Q: What does PBE give for the (110) face of Al3CuIrNi in P4mm (thickness t = 4.2 Å)?
A: The electron work function is 4.76 eV.

Task: estimate the PBE result for the (11-20) face of AuPd in R-3m (thickness t = 5.7 Å).
Answer: ⟨dNN⟩ 2.772 Å, slab thickness between the outermost nuclei 4.189 Å and minimum nearest-neighbour distance 2.755 Å

Task: estimate the PBE result for a substitutional germanium impurity at the nitrogen site in calcium nitride chloride (Ca2NCl) in R-3m (sublattice concentration 1/7).
Answer: total magnetic moment per cell 1 μB and maximum site-projected spin moment 0.284 μB

Task: estimate the r2SCAN result for the (110) face of GaSnTe2 in P4/mmm (thickness t = 15.2 Å).
Answer: density of states within about 0.2 eV of the Fermi energy 0.455 states/eV per atom

Q: What does PBE give for CoRuSi in P-62m (remark: doubtful: it includes the strain energy of another functional's geometry)?
A: The ΔHf is -0.25 eV per atom.

Q: What does PBEsol give for ordered K0.5Na0.5Al0.5Ga0.5Te2 in I222?
A: The CBM effective mass is 0.26 m0.

Q: What does LDA give for a substitutional gold impurity at the tin site (site 2 of 2) in O3PbSn2 in P21/m (sublattice concentration 1/8)?
A: The density of states within about 0.4 eV of the Fermi energy is 0.119 states/eV per atom.

Task: estimate the r2SCAN+SOC result for the (100) face of B2HfV in Pmn21 (thickness t = 9.2 Å).
Answer: electron work function 3.81 eV

Measurements on undoped Si3N4 (P31c) find an optical gap of 5.6 eV (powder, diffuse reflectance edge).
Task: estimate the LDA result for a neutral N vacancy (site 1 of 4) in alpha-Si3N4 in P31c (28-atom cell).
Answer: theoretical largest energy gap near the Fermi level 1.540 eV and theoretical highest occupied to lowest unoccupied eigenvalue gap 0.277 eV

Task: estimate the r2SCAN+D3(BJ)-ATM result for a substitutional indium impurity at the silver site in γ-CuTi-type AgZr (sublattice concentration 1/16) (remark: doubtful: it includes the strain energy of another functional's geometry).
Answer: energy of substitution -0.10 eV

Q: What does SevenNet-0 (machine-learned potential) give for GeTiN2O in P21?
A: The Hill shear modulus is 35.58 GPa, the Hill-averaged Young's modulus is 92.97 GPa and the highest phonon frequency at q = 0 for the cell used in the calculation is 822.8 cm^-1.

Task: estimate the LDA result for a substitutional tin impurity at the germanium site (next to 3 Ge and 1 Si) in Ge2Si in Pmn21 (sublattice concentration 1/16).
Answer: unit-cell parameter a 3.953 Å, unit cell dimension b 11.86 Å, lattice parameter c 5.566 Å, ⟨d⟩ from the doped site to its 4 NNs 2.547 Å and relative variation of the volume per atom 1.865 %

Experiment gives TiN (Fm-3m) a volume of 9.49 Å³/atom (diffraction).
Q: What does LDA give for rock-salt titanium nitride in Fm-3m?
A: The atomic volume is 9.1 Å³/atom.

Task: estimate the SevenNet-0 (machine-learned potential) result for the (110) face of ordered Hf0.5Zr0.5N in P4/mmm (thickness t = 6.9 Å).
Answer: γ_surf 1.32 J m⁻²

Task: estimate the PET-MAD-S 1.6 (machine-learned potential) result for the (100) face of Ga3Ta2 in P4/m (thickness t = 16.0 Å).
Answer: γ_surf 1.69 J m⁻²

Measurements on NbSe2 (P63/mmc) find a work function of 5.9 eV.
Q: What does LDA give for a sheet of 3R-NbSe2 in R3m (2 layers)?
A: The electron work function is 5.94 eV.

Q: What does rev-vdW-DF2 give for a substitutional bismuth impurity at the molybdenum site (next to 4 S and 2 Se) in a sheet of MoSSe (25% Bi substitution)?
A: The electron work function is 5.58 eV.

Q: What does SevenNet-0 (machine-learned potential) give for the (110) surface of Cu4OS in P-43m (9.6 Å film)?
A: The γ_surf is 0.32 J m⁻².

Q: What does PBEsol give for CFTS (Cu2FeSnS4) in Fmm2?
A: The maximum site-projected spin moment is 2.828 μB.

Task: estimate the PBE+D3(BJ) result for a substitutional antimony impurity at the tellurium site (next to 3 In) in ordered In0.25Ga0.75Te0.5Se0.5 in P3m1 (sublattice concentration 1/8).
Answer: unit-cell parameter a 3.963 Å and relative variation of the volume per atom -0.647 %

Q: What does PBE+D3(BJ) give for a sheet of ordered In0.5Ga0.5S0.5Se0.5 in R3m (number of layers: 4)?
A: The ⟨dNN⟩ is 2.507 Å, the thickness between the outermost atoms is 29.02 Å and the average layer-to-layer distance is 8.003 Å.

In experiments on the (110) surface of CdTe (F-43m), the ionisation energy is 5.78 eV ((110) face, photothreshold).
Q: What does RPBE give for the (110) surface of zinc-blende CdTe in F-43m (9.3 Å film)?
A: The ionization energy is 5.24 eV.

Q: What does rVV10 give for Ge3O4Zn in Pmm2?
A: The hole effective mass (harmonic mean over directions) is 0.833 m0.

Task: estimate the AM05 result for the (010) face of GST (Ge2Sb2Te5) in Cm (thickness t = 6.0 Å).
Answer: ionization energy 4.44 eV